cubic V6SnSb (Pm-3) by HSEsol+SOC => cell volume per atom 14.3 A^3/atom
monoclinic Ta5Rh (C2/m) by PET-OMat-S (machine-learned potential) => cell volume per atom 17.5 A^3/atom
rhombohedral MgGa2Se4 (R-3m) by rev-vdW-DF2 => cell volume per atom 24.5 A^3/atom
orthorhombic MoTi3N4 (Pmmm) by r²SCAN+SOC => E_form -1.52 eV/atom
Sr3BiO (Pm-3m) by vdW-DF3-opt2 => calculated E_gap 0.00 eV
monoclinic Nb2PtCu (C2/m) by PBEsol => density of states within about 0.4 eV of the Fermi energy 0.712 states/eV per atom, max. Γ phonon freq. (computed cell) 260.7 cm⁻¹
orthorhombic V5Ru (Cmmm), +0.75% biaxial strain in the (100) plane by HISS+SOC => cell volume per atom 12.9 A^3/atom
trigonal Pb5SnS5Te (P3m1), -3% biaxial strain in the (11-20) plane, other dimensions held by rVV10 (remark: without LO-TO splitting) => highest Γ-point phonon frequency 241 cm⁻¹
Sb4SeTe5 (C2/m) by r2SCAN => E_form -0.09 eV/atom
orthorhombic W2AlRh (Pmm2) by r²SCAN+SOC => calculated E_gap 0.00 eV
hexagonal PtNi5 (P-6m2), -0.75% biaxial strain in the (0001) plane by HSE06 => calculated E_gap 0.00 eV
trigonal EuMn2Sb2 (P3m1) by PBEsol => spin polarisation in the vicinity of the Fermi level 62.92 %, maximum atom-resolved spin moment 6.733 μB
CsRbZn2Sb2 (P-3m1) by PET-OMat-S (machine-learned potential) (remark: without LO-TO splitting) => highest Γ-point phonon frequency 183 cm⁻¹
orthorhombic SrLuCuS3 (Cmcm) by PBEsol (remark: without LO-TO splitting) => highest Γ-point phonon frequency 307 cm⁻¹
monoclinic Cs2SiGeH6 (Pm) by PBEsol => hole conductivity effective mass (directional harmonic mean) 1.264 m₀, Hill-averaged shear modulus G_H 5.44 GPa, E_Hill 14.04 GPa, ν_H 0.289, longitudinal acoustic velocity (polycrystalline average) 2.442 km s⁻¹
orthorhombic HfRhNiCu (Pmmm), +1.6% biaxial strain in the (001) plane, other dimensions held by HSE06 => frequency of the lowest Γ-point optical mode (negative values denote imaginary frequencies) 119.5 cm⁻¹
cubic Sc2CdIn (Fm-3m) by r2SCAN => cell volume per atom 22.0 A^3/atom
cubic TiRhCuGa (F-43m), -2.4% biaxial strain in the (111) plane by r2SCAN (remark: without LO-TO splitting) => highest Γ-point phonon frequency 258 cm⁻¹
monoclinic Ba2SiSe5 (Cm) by PBEsol => effective mass of electrons 0.92 m₀
GaSBr (Pmn21) by LDA => K_0 24 GPa
tetragonal Ag2HgI4 (P-42m) by HSE06 => calculated E_gap 2.07 eV [observed: Ag2HgI4 (I-4): band gap 2.45 eV (nanostructure, diffuse reflectance)]
trigonal RbLiCdO2 (P3m1) by r2SCAN => ε_s 10.4
monoclinic Sb8Te5S7 (Pm) by rev-vdW-DF2 (remark: doubtful: it includes the strain energy of another functional's geometry) => E_form -0.22 eV/atom
monoclinic Cd2GeO4 (C2/m) by r2SCAN (remark: doubtful: two programs disagree under PBEsol) => isotropically averaged refractive index n(λ → ∞) 2.238
CoB (Pnma), -1.6% biaxial strain in the (001) plane by PBEsol => frequency of the lowest Γ-point optical mode (negative values denote imaginary frequencies) 223.3 cm⁻¹
tetragonal Ta2W (I4/mmm) by r2SCAN => cell volume per atom 17.3 A^3/atom
monoclinic PdNiSi2 (Cm) by HSE06 (remark: doubtful: it includes the strain energy of another functional's geometry) => E_form -0.35 eV/atom
tetragonal VGaCo2 (P4/mmm) by r2SCAN => magnetic moment 0.50 μ_B/atom [observed: VGaCo2 (L2_1 cubic full Heusler, Fm-3m): saturation moment per atom 0.4825 μB (0 K, vibrating sample magnetometry)]
Sc4GaAlN6 (Amm2) by PBEsol => transverse acoustic velocity v_T in polycrystalline form 5.698 km s⁻¹, Debye temperature (elastic) 855.4 K
rhombohedral KLaCs2I6 (R3) by PBEsol => cell volume per atom 51.2 A^3/atom
orthorhombic CsBeCl3 (Cmc21) by PET-OMAD-S (machine-learned potential) => E_form -1.77 eV/atom
rhombohedral SrBi2HfO6 (R3) by mBEEF => cell volume per atom 16.1 A^3/atom